DFT results

Task: estimate the r2SCAN+rVV10 result for PaMnSi2 in Pnma.
Answer: E_f -0.55 eV atom⁻¹

Task: estimate the r2SCAN result for Ta3Mn2 in #123.
Answer: cell volume per atom 14.9 Å³/atom

Q: What does r2SCAN give for Ga2TeSe4(121) surface in #87?
A: The specific surface energy is 0.29 J/m2.

Q: What does HSE06 give for Sr2Ca(PO4)2 in R-3m?
A: The theoretical minimum vertical gap between the valence and conduction bands is 7.58 eV and the theoretical band gap with SOC is 7.41 eV.

Task: estimate the r2SCAN result for CoAu2O5(001) surface in #2.
Answer: ΔE_ads of undissociated H2 at the r²SCAN level -0.06 eV

Q: What does r2SCAN give for Sc2AsS in P63/mmc?
A: The cell volume per atom is 19.4 Å³/atom.

Q: What does r2SCAN give for CaTa11N12(11-20) surface in #155?
A: The specific surface energy is 2.31 J/m2.

Q: What does r2SCAN give for Ba6Sc2Ga4O15 in #9?
A: The E_f is -2.80 eV atom⁻¹.

Task: estimate the r2SCAN result for Ca2GaPbN in P21/m.
Answer: density 5.48 g/cm^3, cohesive energy 3.47 eV atom⁻¹ and electronic DOS g(EF) 0.282 per eV per atom

Q: What does r2SCAN+rVV10 give for Pb2Sb2Te5 in #164?
A: The density is 7.12 g/cm^3, the energy relative to the most stable decomposition products is 13 meV/atom and the cohesive energy is 2.96 eV atom⁻¹.

Task: estimate the r2SCAN result for Zr4Ga3Ge in Imm2.
Answer: total magnetic moment per atom 0.00 Bohr magnetons per atom

In the lab, Ga2Se3 (Cc) shows a volume of 24.56 Å³/atom (diffraction).
Task: estimate the r2SCAN+rVV10 result for β-Ga2Se3 in #9.
Answer: cell volume per atom 24.6 Å³/atom

Q: What does r2SCAN give for TmSbO4 in #2?
A: The density is 8.10 g/cm^3 and the energy relative to the most stable decomposition products is -93 meV/atom.

Task: estimate the the study of adsorption in HSE06 (starting from r2SCAN's structures) result for Ir(111) surface.
Answer: HSE06 adsorption energy of CO -2.378 eV

Measurements on SrCu2O2 (I41/amd) find a density of 5.54 g/cm³ (single crystal, X-ray density, X-ray diffraction).
Q: What does r2SCAN give for SrCu2O2 in #141 (spin polarisation off)?
A: The density is 5.62 g/cm^3 and the cohesive energy is 4.57 eV atom⁻¹.

Q: What does r2SCAN give for BaCu4P2(10-17) surface in #166?
A: The WF is 3.54 eV.

Q: What does r2SCAN+rVV10 give for RbPbBr3(101) surface in #62?
A: The specific surface energy is 0.20 J/m2.

Task: estimate the r2SCAN+rVV10 result for ZnAlSbTe(11-20) surface in #160.
Answer: specific surface energy 0.60 J/m2

Task: estimate the r2SCAN result for Hf3TiO8 in #2.
Answer: cell volume per atom 11.1 Å³/atom

Q: What does r2SCAN give for Nb2CuAl3 in #166 (remark: metallic, and in good metals electrons carry most of the heat)?
A: The Debye-averaged speed of sound is 5.04 km/s, the highest acoustic velocity v_max over all propagation directions is 7.61 km/s, the min. single-crystal sound speed (all directions) is 4.46 km/s, the acoustic impedance Z (polycrystal) is 44.8 MRayl and the amorphous limit of the lattice thermal conductivity at 300 K from the Cahill model is 1.21 W/m-K.

Task: estimate the HSE06 result for Cs3Ca2F7 in #139.
Answer: theoretical minimum vertical gap between the valence and conduction bands 8.59 eV

Task: estimate the r2SCAN+U+rVV10 result for MgCoO2 in #123.
Answer: total magnetic moment per atom 0.00 Bohr magnetons per atom

Task: estimate the PBEsol result for Sc3Si5(11-21) surface in #189.
Answer: specific surface energy 1.29 J/m2

Task: estimate the r2SCAN result for Be2PbGeP4 in I-4.
Answer: total magnetic moment per atom 0.00 Bohr magnetons per atom